First-principles data

Compound; Space group; System; Theory; Remark; Result; observed
InZn2Y3; P4/mmm; -; HSE12s; -; theoretical band gap 0.00 eV; -
Mn2FePb; P4/mmm; -; mBEEF; -; net moment 2.69 μB/atom; -
ZrNi2In3; P6/mmm; -; DFT-PBEsol; without LO-TO splitting; top optical phonon 284 cm-1; -
beta-Si3N4; P63/m; sheared by +3.38% between the [0001] and [11-20] axes; hybrid DFT (HSE06); without LO-TO splitting; top optical phonon 1078 cm-1; unstrained Si3N4 (P63/m): highest zone-centre phonon 1047 cm⁻¹ (Raman)
In3SeS; P2/m; -; vdW-DF3-opt2; -; volume 25.9 Å³/atom; -
Pt4AlGa3Ge4; P-43m; -; DFT (r2SCAN); -; "density of states within about 0.4 eV of the Fermi level 0.292 states/eV per atom; energy of mixing from PtAlGe and PtGaGe in the F-43m structure 0.258 meV/atom"; -
Cu3Au3Ti2ZrHf3; Cmm2; +2.4% uniaxial deformation along [001]; CHGNet 0.3.0 (machine-learned potential); -; "energy relative to the unstrained cell 1.375 meV/atom; uniaxial stress, positive in tension 0.940 GPa"; -
HfSe2; P21/c; -; r2SCAN+D3(BJ)-ATM; without LO-TO splitting; top optical phonon 247 cm-1; -
Mg2NBr; R3m; -; DFT-PBEsol; -; hole mass (harmonic mean over directions) 0.766 m_e; -
Pb2Si2CGe3; Cm; -; DFT-PBEsol; -; energy of formation 0.44 eV/atom; -
MgCaGe; P4/nmm; -; PET-OMat-S (machine-learned potential); -; volume 24.0 Å³/atom; -
alpha-Hf; -; -; DFT-PBEsol; -; volume 21.6 Å³/atom; volume 22.38 Å³/atom (diffraction)
γ-CuBr; -; -; DFT-PBEsol; -; "Poisson's ratio (Hill average) 0.394; longitudinal speed of sound in a polycrystal 3.622 km/s; transverse speed of sound in a polycrystal 1.512 km/s; elastic Debye temperature 182.3 K"; longitudinal speed of sound 3.33 km/s (single crystal, low temperature, resonant Brillouin scattering), Debye temperature 207 K (300 K)
CrRb2F5; P4/mmm; -; DFT (LDA); -; largest spin moment on one atom 2.923 μB; -
Mg2K2Si2O7; P-31m; under 1.5 GPa pressure; DFT (r2SCAN); -; volume 11.2 Å³/atom; -
Al2Ga2As3Sb; C2; -; rev-vdW-DF2; -; "longitudinal speed of sound in a polycrystal 4.909 km/s; transverse speed of sound in a polycrystal 2.860 km/s; elastic Debye temperature 322.3 K"; -
InAg2NaCl6; R3; -; MACE-MPA-0 (machine-learned potential); -; volume 25.8 Å³/atom; -
PbSi3CGe3; Pmm2; +3.6% biaxial strain in the (100) plane, other dimensions held; GFN1-xTB (tight binding); -; lowest optical phonon at the zone centre (negative if imaginary) 59.46 cm⁻¹; -
PbAl3Ta2; Fmmm; -; DFT (r2SCAN); -; "density 8.109 g/cm³; mean distance to the nearest neighbour 2.790 Å; lattice constant a 5.661 Å; lattice constant b 9.524 Å; lattice constant c 9.876 Å; mean distance from the Pb site to its 6 nearest neighbours 2.841 Å"; -
Ta3Pd; Cmmm; -; PET-OMat-S (machine-learned potential); -; bulk modulus 193 GPa; -
PbRbSbBr6; P312; -; DFT (LDA); doubtful: it relaxed to a cell whose proportions differ from the given one's by over 8%; theoretical band gap 2.60 eV; -
Ga2ZnCu2Mg; P-3m1; -; PET-MAD-S 1.6 (machine-learned potential); -; energy of formation -0.09 eV/atom; -
YRhPtAu; Pmmm; -; DFT (r2SCAN); -; "density of states within about 0.2 eV of the Fermi level 0.650 states/eV per atom; mean Fermi velocity 3.920 10⁵ m/s"; -
Sn2Cr; I4/mmm; -; DFT (LDA); -; elastic Debye temperature 344.5 K; -
Cu2MgCa3; P4/mmm; biaxial ε_∥ = +1%, (100) plane; DFT (LDA); -; volume 23.3 Å³/atom; -
AlIn2P2As; Cm; under 1 GPa pressure; DFT-PBEsol; without LO-TO splitting; top optical phonon 411 cm-1; -
Sn2Ca3GeTe6; P1; -; DFT-PBEsol; -; "density 5.406 g/cm³; mean distance to the nearest neighbour 3.012 Å; lattice constant a 6.270 Å; lattice constant b 7.647 Å; lattice constant c 8.829 Å; mean distance from Ge to its 3 nearest neighbours 2.884 Å"; -
half-Heusler SnPdTi; -; -; PET-OMAD-S (machine-learned potential); -; "shear modulus (Hill average) 47.24 GPa; Young's modulus (Hill average) 126.5 GPa; elastic constant C11 182.1 GPa; elastic constant C12 104.5 GPa; elastic constant C44 53.90 GPa; Poisson's ratio (Hill average) 0.338"; -
Au4Hf; I4/m; +1% strain along the [001] axis, no transverse cell relaxation; r2SCAN+SOC; -; theoretical band gap 0.00 eV; -
FeCoScGe2; I-4m2; biaxial ε_∥ = -2.25%, (001) plane; hybrid DFT (HSE06); without LO-TO splitting; top optical phonon 378 cm-1; -
CaO; P63/mmc; -; rigid-ion Morse (force field); -; lowest optical phonon at the zone centre (negative if imaginary) 162.0 cm⁻¹; -
Hf3Sr2O8; C2/m; under 3 GPa pressure; HISS+SOC; -; theoretical band gap 6.79 eV; -